Computed values

When HoAu3 (Pmmn) is calculated with DFT-PBE, the lattice constant a is 5.037 Å, the lattice constant b is 6.178 Å and the lattice constant c is 5.136 Å. In the lab, it shows a = 4.966, b = 6.06, c = 5.086 Å (diffraction, on the paper's own axes). When chernovite (YAsO<sub>4</sub>) is calculated with DFT-HSE06, the lattice constant a is 7.068 Å and the lattice constant c is 6.287 Å. Experiment gives it a = 7.039, c = 6.272 Å (chernovite, single crystal). When tetragonal Cu<sub>3</sub>SbSe<sub>4</sub> (I-42m, tetragonal) is calculated with revPBE, the lattice constant a is 5.782 Å and the lattice constant c is 11.509 Å. When it is measured, a = 5.649, c = 11.243 Å (tetragonal permingeatite, ceramic, XRD). We ran DFT-HSE06 on Tl4Nb2S11 (P-1) and found that its lattice constant a is 8.201 Å, its lattice constant b is 9.200 Å, its lattice constant c is 13.364 Å, its cell angle α is 72.12 degrees, its cell angle β is 88.74 degrees and its cell angle γ is 84.50 degrees. We ran vdW-DF-cx on M'-YTaO<sub>4</sub> and found that its lattice constant a is 5.111 Å, its lattice constant b is 5.429 Å, its lattice constant c is 5.295 Å and its cell angle β is 96.62 degrees. When it is measured, a = 5.295, b = 5.46, c = 5.108 Å (M' monoclinic, 300 K, P2/a setting, powder XRD, on the paper's own axes). We ran OFR2 on orthorhombic I and found that its lattice constant a is 7.453 Å, its lattice constant b is 4.477 Å and its lattice constant c is 9.717 Å. Experimentally, it has a = 4.79 Å (oC8, on the paper's own axes). We ran DFT (LDA) on Ba2ZrS4 (I4/mmm) and found that its lattice constant a is 4.883 Å and its lattice constant c is 15.436 Å. Experimentally, it has a = 4.854, c = 15.911 Å (single crystal, 100 K, single-crystal X-ray diffraction). We ran vdW-DF2 on cubic Er<sub>3</sub>Al<sub>5</sub>O<sub>12</sub> (Ia-3d, cubic) and found that its lattice constant a is 12.202 Å. Experimentally, Er3Al5O12 (Ia-3d) has a = 11.983 Å (295 K, diffraction). We ran BLYP on perovskite GdScO<sub>3</sub> and found that its lattice constant a is 5.824 Å, its lattice constant b is 8.104 Å and its lattice constant c is 5.561 Å. As measured, GdScO3 (Pnma) has a = 5.742, b = 7.926, c = 5.482 Å (diffraction, on the paper's own axes). We ran vdW-DF2 on orthorhombic Ba<sub>2</sub>GdInTe<sub>5</sub> (Cmc2<sub>1</sub>, orthorhombic) and found that its lattice constant a is 4.714 Å, its lattice constant b is 21.096 Å and its lattice constant c is 14.741 Å. Experimentally, it has a = 4.501, b = 20.064, c = 14.078 Å (153 K, diffraction, on the paper's own axes). We ran vdW-DF-cx on lacunar spinel GaNb<sub>4</sub>S<sub>8</sub> and found that its lattice constant a is 9.943 Å. In experiments on it, a = 9.987 Å (50 K, diffraction). When tetragonal CdMoTeO<sub>6</sub> (P-42<sub>1</sub>m, tetragonal) is calculated with DFT-r2SCAN, the lattice constant a is 5.286 Å and the lattice constant c is 9.128 Å. As measured, CdMoTeO6 (P-421m) has a = 5.284, c = 9.059 Å (powder X-ray diffraction). When Li2B4O7 (I41cd) is calculated with DFT-HSE06, the lattice constant a is 9.466 Å and the lattice constant c is 10.751 Å. Experimentally, it has a = 9.47, c = 10.279 Å (diomignite, natural mineral). We ran r2SCAN+D3 on cubic YCu (Pm-3m, cubic) and found that its lattice constant a is 3.438 Å. When it is measured, a = 3.476 Å (CsCl type, 298 K). When wurtzite-derived Zn<sub>2</sub>PN<sub>3</sub> is calculated with AM05, the lattice constant a is 9.299 Å, the lattice constant b is 5.433 Å and the lattice constant c is 4.938 Å. Experiment gives Zn2PN3 (Cmc21) a = 9.378, b = 5.477, c = 4.924 Å (powder X-ray diffraction, on the paper's own axes). We ran r2SCANh on zircon-type ErVO<sub>4</sub> and found that its lattice constant a is 7.043 Å and its lattice constant c is 6.218 Å. As measured, it has a = 7.101, c = 6.274 Å (X-ray powder diffraction). We ran DFT-r2SCAN on calcite-type GaBO3 (R-3c) and found that its lattice constant a is 4.572 Å and its lattice constant c is 14.198 Å. In experiments on it, a = 4.566, c = 14.176 Å (100 K, diffraction). We ran DFT-r2SCAN on trirutile CoTa<sub>2</sub>O<sub>6</sub> and found that its lattice constant a is 4.747 Å and its lattice constant c is 9.118 Å. In experiments on it, a = 4.736, c = 9.171 Å (trirutile). When Th2Se5 (Pbcn) is calculated with MS2, the lattice constant a is 7.937 Å, the lattice constant b is 10.676 Å and the lattice constant c is 7.938 Å. In the lab, it shows a = 7.922, b = 10.716, c = 7.938 Å (diffraction, on the paper's own axes). When monoclinic TaCl<sub>4</sub> (C2/m, monoclinic) is calculated with DFT-PBE, the lattice constant a is 13.601 Å, the lattice constant b is 6.835 Å, the lattice constant c is 8.870 Å and the cell angle β is 130.27 degrees. As measured, it has a = 11.898, b = 6.775, c = 8.145 Å (diffraction cell quoted from ICSD 402406, on the paper's own axes). We ran DFT-PBE on monoclinic Ba<sub>2</sub>V<sub>2</sub>Te<sub>2</sub>O<sub>11</sub> (P2<sub>1</sub>/m, monoclinic) and found that its lattice constant a is 7.659 Å, its lattice constant b is 7.778 Å, its lattice constant c is 9.751 Å and its cell angle β is 93.99 degrees. When δ3-MoN is calculated with DFT-r2SCAN, the lattice constant a is 5.737 Å and the lattice constant c is 5.638 Å. When it is measured, a = 5.725, c = 5.608 Å (hexagonal, N superlattice). We ran DFT-PBEsol on monoclinic KYbSiS<sub>4</sub> (P2<sub>1</sub>, monoclinic) and found that its lattice constant a is 6.358 Å, its lattice constant b is 6.426 Å, its lattice constant c is 8.575 Å and its cell angle β is 107.84 degrees. Measurements on it find a = 6.316, b = 6.557, c = 8.571 Å (single crystal, 298 K, single-crystal X-ray diffraction, on the paper's own axes). When cubanite (CuFe2S3) (Pnma) is calculated with AM05 (remark: it relaxed far from the starting structure), the lattice constant a is 5.885 Å, the lattice constant b is 9.638 Å and the lattice constant c is 6.287 Å. When it is measured, a = 6.226, b = 11.102, c = 6.455 Å (diffraction, on the paper's own axes). When kagome-staircase Ni<sub>3</sub>V<sub>2</sub>O<sub>8</sub> is calculated with LAK, the lattice constant a is 5.976 Å, the lattice constant b is 11.477 Å and the lattice constant c is 8.284 Å. When it is measured, a = 5.932, b = 11.385, c = 8.239 Å (299 K, diffraction, on the paper's own axes). When monoclinic Li<sub>2</sub>In<sub>2</sub>GeSe<sub>6</sub> (Cc, monoclinic) is calculated with HSE06+D3, the lattice constant a is 12.555 Å, the lattice constant b is 7.267 Å, the lattice constant c is 12.532 Å and the cell angle β is 110.47 degrees. When it is measured, a = 12.723, b = 7.453, c = 12.67 Å (single crystal, 296 K, single-crystal diffraction, on the paper's own axes). We ran BEEF-vdW on orthorhombic Sr<sub>2</sub>Bi<sub>2</sub>O<sub>5</sub> (Pnma, orthorhombic) and found that its lattice constant a is 14.777 Å, its lattice constant b is 6.275 Å and its lattice constant c is 7.787 Å. Experimentally, it has a = 14.307 Å (powder XRD, on the paper's own axes). When Eu3Fe5O12 (Ia-3d) is calculated with PBE+U, the lattice constant a is 12.632 Å. Experiment gives it a = 12.498 Å (garnet). When tugarinovite (MoO<sub>2</sub>) is calculated with DFT-HSE06, the lattice constant a is 5.530 Å, the lattice constant b is 4.850 Å, the lattice constant c is 5.619 Å and the cell angle β is 119.73 degrees. Experimentally, it has a = 4.86, c = 2.79 Å (distorted rutile, rutile-type subcell of distorted structure, on the paper's own axes). We ran vdW-DF-cx on cubic Laves phase GdAl<sub>2</sub> and found that its lattice constant a is 7.858 Å. As measured, it has a = 7.906 Å (Cu2Mg type). When Cs2AgVS4 (Fddd) is calculated with DFT-HSE06, the lattice constant a is 5.886 Å, the lattice constant b is 14.241 Å and the lattice constant c is 24.650 Å. As measured, it has a = 5.846, b = 13.943, c = 24.241 Å (diffraction, on the paper's own axes). When B31 NiSi is calculated with r2SCAN+D3, the lattice constant a is 5.080 Å, the lattice constant b is 3.338 Å and the lattice constant c is 5.522 Å. Measurements on it find a = 5.173, b = 3.338, c = 5.605 Å (diffraction, on the paper's own axes).